{"formula": "Rb₈SeSTe₂", "sg": "P2/m", "xc": "hybrid DFT (HSE06)", "volume [Å3/atom]": 46.7}
{"formula": "Ti₂CN", "sg": "C2/m", "case": "uniaxial strain ∥ [100]: -1.5%", "xc": "GFN1-xTB (tight binding)", "volume [Å3/atom]": 9.5}
{"formula": "Ga₄CdSb₄Se", "sg": "R3m", "case": "(0001) in-plane biaxial strain of -1.6%", "xc": "PET-MAD-S 1.6 (machine-learned potential)", "volume [Å3/atom]": 28.3}
{"formula": "Cd4SnSiO8", "sg": "P3m1", "xc": "SevenNet-l3i5+D3(BJ) (machine-learned potential)", "volume [Å3/atom]": 14.3}
{"formula": "gold silver bromide (AuAgBr₅)", "sg": "C2/m", "case": "(100) in-plane biaxial strain of +1.6%", "xc": "rev-vdW-DF2", "volume [Å3/atom]": 32.2}
{"formula": "La₄SbAs₂Te", "sg": "P2/m", "xc": "hybrid DFT (HSE06)", "volume [Å3/atom]": 31.7}
{"formula": "ErTi₂Ga₄ intermetallic", "sg": "I4/mmm", "case": "(001) in-plane biaxial strain of +1.5%", "measured": "unstrained ErTi2Ga4 (I4/mmm): volume = 17.57 Å³/atom (diffraction)", "xc": "DFT (PBEsol)", "volume [Å3/atom]": 17.4}
{"formula": "Ta4Mo3", "sg": "I4/mmm", "case": "-2% uniaxial strain along [100]", "xc": "DFT (PBEsol)", "volume [Å3/atom]": 16.4}
{"formula": "calcium silver arsenide (CaAgAs)", "sg": "P6̄m2", "measured": "CaAgAs (P-62m): volume = 21.32 Å³/atom (diffraction)", "xc": "DFT (r2SCAN)", "volume [Å3/atom]": 22.5}
{"formula": "Cd₂PbSTe₂", "sg": "Imm2", "xc": "DFT (r2SCAN)", "volume [Å3/atom]": 35.3}
{"formula": "YTi3N4", "sg": "P63/mmc", "xc": "PET-OMAD-S (machine-learned potential)", "volume [Å3/atom]": 10.3}
{"formula": "rubidium lead chloride (RbPbCl₃)", "sg": "R3̄", "case": "(112̄0) in-plane biaxial strain of +0.8%", "xc": "DFT (r2SCAN)", "volume [Å3/atom]": 36.6}